* KBa8Ag7Te8F8 (I-4m2): r²SCAN+rVV10 heat of formation -2.23 eV/atom
* orthorhombic MoIr₂ (Pnma): r²SCAN, from the Fermi surface directionally averaged Drude plasma energy 3.80 eV
* orthorhombic Ta₂Pd₃S₈ (Pbam): HSE06 calculated minimum vertical gap between the valence and conduction bands 1.55 eV, calculated band gap including spin-orbit coupling 1.45 eV
* orthorhombic TiRhGe (Pnma): r²SCAN total magnetic moment per atom 0.00 μB per atom
* cubic Y₃Tl (Pm3̄m), (100)-oriented surface: r²SCAN non-dissociative NH₃ adsorption energy with the r2SCAN functional -0.97 eV
* orthorhombic ordered Zr₀.₅Ti₀.₅O₂ (P2₁2₁2), (101)-oriented surface: r²SCAN H₂O adsorption energy at a metal or metalloid cation site -1.63 eV, NH₃ adsorption energy at a metal or metalloid cation site -1.66 eV, relative energy of adsorption ΔE_ad(H₂O) − ΔE_ad(NH₃) at a surface metal or metalloid ion 0.03 eV
* trigonal Ca₇LaAg₁₆Te₁₆ (P3̄m1): HSEsol calculated bandgap 0.00 eV
* monoclinic CuInMo₂O₈ (C2/c): r²SCAN volume per atom 11.4 Å^3/atom; vs experimental value: volume = 11.46 Å³/atom (diffraction)
* zinc-blende GeSi (F-43m), interstitial K: r²SCAN (remark: may include the filling of a band) K–host binding energy for a single guest atom -4.03 eV, insertion voltage V_ins (one K atom added) -4.03 V
* orthorhombic BaLa₂MgO₅ (Immm): r²SCAN+rVV10 volume per atom 15.4 Å^3/atom
* HfSnO4 (P2/c): G0W0 from r²SCAN calculated minimum direct gap minus fundamental gap from G0W0, excluding exciton binding 0.06 eV
* orthorhombic HfTi₂Ge (Cmcm), (010)-oriented surface: PBEsol specific surface energy 2.02 J m-2
* orthorhombic SrPd (Cmcm), (010)-oriented surface, sites: 2: RPA, on RPBE's structures H adsorption energy (RPA) -0.49 eV, adsorption energy of CO in the random phase approximation -0.65 eV, RPA adsorption energy of H relative to that of CO 0.15 eV
* TiSb2 (I4/mcm), (101) surface: r²SCAN specific surface energy 0.94 J m-2
* tetragonal Y₆In₃O₂ (I4/mmm), (001)-oriented surface: r²SCAN non-dissociative N₂ adsorption energy with the r2SCAN functional -1.21 eV
* orthorhombic V₇₂MnGe₂₃N₂₄ (Fmm2): r²SCAN D_calc 6.73 g cm⁻³, energy above the convex hull of competing phases 19 meV/atom, cohesive energy of the solid 5.33 eV/atom, total density of states (TDOS) at E_F 0.62 per eV per atom
* AgSc5S8 (F-43m), neutral Sc vacancy, Sc-rich: r²SCAN ΔE_f 7.70 eV
* orthorhombic La₂InTe (Cmcm): r²SCAN volume per atom 33.9 Å^3/atom
* monoclinic Sb₂AsSe (Cm): r²SCAN+D4 B_0 41 GPa
* BaPr2PdO5 (P4/mbm): r²SCAN heat of formation -2.85 eV/atom
* cubic Gd₃InO₆ (Ia3̄): r²SCAN+rVV10 heat of formation -3.27 eV/atom
* stannite CuZn₂InSe₄: HSE06 calculated bandgap 1.48 eV
* barite-type lead sulfate: r²SCAN volume per atom 13.3 Å^3/atom
* MgTa2O6 (P42/mnm): PBE0 heat of formation -2.99 eV/atom
* cubic PtAg₃ (Pm3̄m): r²SCAN shear modulus 36 GPa, Young's modulus (Y) 99 GPa
* monoclinic InSbTe₃ (P2₁/m): r²SCAN+rVV10 shear modulus 14 GPa, Young's modulus (Y) 37 GPa
* rhombohedral Sc₂GeTe₄ (R3̄m): HSE06 calculated bandgap 1.07 eV
* monoclinic TlAgCd₂Se₄ (Cm), neutral selenium monovacancy, Se-rich conditions: r²SCAN ΔE_f 0.90 eV
* hexagonal HfRhGe (P6̄2m), (112̄1)-oriented surface: RPBE ΔE_O (RPBE) -1.74 eV
* orthorhombic Pd₂B (Pnnm), (110)-oriented surface: r²SCAN (remark: on (110), O next to B, H to Pd) r²SCAN barrier height ΔE‡ for dissociating adsorbed H₂O 0.99 eV, H₂O dissociation barrier starting from the gas-phase molecule at the r2SCAN level 0.41 eV, E_FS(H₂O dissociation, adjacent fragments, r²SCAN) -1.09 eV, r²SCAN transition state energy for dissociative chemisorption of H₂O 0.415 eV
* trigonal Li₂ReBr₆ (P3̄1m), (0001)-oriented surface: r²SCAN+rVV10 specific surface energy 0.10 J m-2
* orthorhombic Zr₄SiN₂ (Cmcm), boron at an interstitial site: r²SCAN B–host binding energy for a single guest atom -1.22 eV, volume change on inserting one B atom 9.2 Å^3, B-induced change in net cell magnetic moment (one atom added) 0.00 Bohr magnetons